When a sheet of WMoO4Br4 (Pm) (2 layers) is calculated with HSE06@PBE, the theoretical smallest valence-to-conduction band gap at the same k-point is 2.263 eV.
When NiCo2S4 (No. 141) is calculated with PBE, the cell parameter a is 6.609 Å and the c is 9.332 Å.
When cadmium replacing tin in Cu3Sn (No. 194) (1 in 6) is calculated with PBEsol, the DOS near EF (about ±0.4 eV) is 0.287 states/eV per atom.
We ran PBEsol on gallium replacing silicon (site 3 of 4) in Ge2Si (No. 156) (1 in 12) and found that its cell parameter a is 3.968 Å, its c is 19.36 Å, its avg. dopant–NN distance (4 neighbors) is 2.438 Å and its ΔV/V (per-atom volumes) is 0.383 %.
We ran HSE06@PBE on Cs substituting for Rb in RbNaH2O2 (Pm) (1 in 6) and found that its theoretical largest Eg near the Fermi energy is 4.214 eV and its theoretical occupied-unoccupied gap is 4.214 eV.
When a neutral indium vacancy defect in Sc2InAl2N5 (No. 160) (40-atom cell) is calculated with r²SCAN (remark: doubtful: the moment doesn't fit the electron count, so bands are partly filled on this k-mesh), the theoretical largest Eg near the Fermi energy is 1.320 eV and the theoretical occupied-unoccupied gap is 0.000 eV.
We ran MACE-MPA-0 (machine-learned potential) on a two-dimensional (2D) nanosheet of Ge2SeS and found that its maximum zone-centre phonon frequency ω_max of the modelled cell is 276.0 cm^-1 and its mixing energy relative to isostructural GeSe and GeS sheets is 1.840 meV per atom.
When phosphorus replacing carbon (4-fold site) in InAl3C3 (No. 187) (1 in 12) is calculated with SCAN (remark: doubtful: it includes the strain energy of another functional's geometry), the substitutional energy is -1.6 eV.
When HfSn2S6 (C2/m) is calculated with PET-OMAD-S+D3(BJ) (machine-learned potential) (remark: without LO-TO splitting), the highest optical phonon frequency at Γ is 335 cm^-1.
When a neutral tellurium vacancy defect (site 1 of 5) in Al7Te10 (No. 155) (34-atom cell) is calculated with PBEsol, the mean outward relaxation of the nearest neighbours around the defect is -0.354 Å and the largest atomic shift in the host crystal is 0.571 Å.
In the lab, In2O3 (R-3c) shows an optical gap of 3.7 eV (corundum (α)). We ran LAK on corundum-type In2O3 (R-3c) and found that its theoretical band gap Eg is 2.1 eV.
We ran PBE on In4GaAs2Sb3 (No. 8) and found that its theoretical occupied-unoccupied gap is 0.000 eV.
When neutral interstitial boron in HfTiMo2Si4 (No. 12) (32-atom cell, from the pure elements) is calculated with r2SCAN+D3(BJ)-ATM (remark: doubtful: it includes the strain energy of another functional's geometry), the energy of formation is 0.5 eV.
We ran PBE on Rb4PCl(100) surface (No. 31) (8.0 Å film) (remark: doubtful: it includes the strain energy of another functional's geometry) and found that its surface energy is 0.3 J m⁻².
We ran r²SCAN on chlorine replacing sulfur in rhodplumsite (Rh3Pb2S2) (1 in 8) and found that its cell parameter a is 5.770 Å, its c is 14.00 Å, its avg. dopant–NN distance (3 neighbors) is 2.474 Å and its ΔV/V (per-atom volumes) is 0.786 %.
When copper replacing zinc in ilmenite-type ZnSnO3 (1 in 8) is calculated with PBEsol, the cell parameter a is 5.313 Å, the c is 14.03 Å, the avg. dopant–NN distance (6 neighbors) is 2.133 Å and the ΔV/V (per-atom volumes) is -0.190 %.
When a neutral germanium vacancy defect in argutite (GeO2) (under -2% of biaxial strain in the (001) plane, 24-atom cell) is calculated with PBEsol, the mean outward relaxation of the nearest neighbours around the defect is 0.061 Å and the largest atomic shift in the host crystal is 0.082 Å.
When a neutral sulfur vacancy defect (site 2 of 3) in W4S3Te5 (No. 156) (48-atom cell) is calculated with rVV10, the total spin magnetic moment of the cell is 0.087 Bohr magnetons and the maximum spin magnetic moment on a single atom is 0.019 Bohr magnetons.
When palladium replacing gold (next to 2 Ag and 10 Au) in AgAu7 (No. 225) (1 in 28) is calculated with r2SCAN+D3(BJ), the DOS near EF (about ±0.4 eV) is 0.264 states/eV per atom.
We ran r²SCAN on calcium replacing lithium (next to 4 Bi and 4 Li) in cubic Li3Bi (1 in 24) (remark: doubtful) and found that its substitutional energy is 0.8 eV.
In experiments on LiTaO3 (R3c), the volume is 10.57 Å³/atom (293 K, diffraction). We ran SevenNet-0 (machine-learned potential) on ferroelectric LiTaO3 and found that its mean atomic volume is 11 Å³/atom.
When S (native sulfur, Fddd) is measured, the band gap is 2.6 eV (approximate). When S (No. 152) is calculated with HSE06, the theoretical band gap Eg is 2.8 eV.
When the (010) surface of AgCuS2 (P21/c) (4.7 Å film) is calculated with PBE, the DOS near EF (about ±0.2 eV) is 0.976 states/eV per atom.
We ran PET-OMat-S (machine-learned potential) on HfZr7Si8 (No. 5) and found that its formation enthalpy is -0.9 eV atom⁻¹.
When a neutral Ga-on-As antisite (next to 1 Al and 3 Ga) in Ga2AlAs3 (P3m1) (54-atom cell, from the pure elements) is calculated with SevenNet-l3i5 (machine-learned potential), the energy of formation is 1.6 eV.
When the (0001) surface of β-Sn3N4 (P63/m) (3.4 Å film) is calculated with PBE (remark: doubtful: it includes the strain energy of another functional's geometry), the surface energy is 0.8 J m⁻².
We ran r2SCAN+rVV10 on Nb5SbO6 (No. 139) and found that its mean atomic volume is 13 Å³/atom.
We ran GFN1-xTB (tight binding) on cubic diamond (C) and found that its maximum zone-centre phonon frequency ω_max of the modelled cell is 1320 cm^-1.
We ran vdW-DF-C09 on Li4AlTaO6(010) surface (No. 38) (10.3 Å film) and found that its IP is 5.2 eV.
In the lab, ZrO2 (tetragonal, P42/nmc) shows a mean surface energy of 0.9 J/m² (nanostructure, surface enthalpy, nanocrystalline samples, area from XRD crystallite size, oxide melt solution calorimetry). We ran LAK on t-ZrO2(100) surface (3.6 Å film) (remark: doubtful: it includes the strain energy of another functional's geometry) and found that its surface energy is 1.1 J m⁻².
We ran LDA on MgGeO3 (No. 155) (remark: doubtful) and found that its directionally averaged hole effective mass (harmonic mean) is 2.396 m0.
When HgAs2O6(11-20) surface (No. 162) (5.0 Å film) is calculated with MACE-MPA-0 (machine-learned potential), the surface energy is 0.4 J m⁻².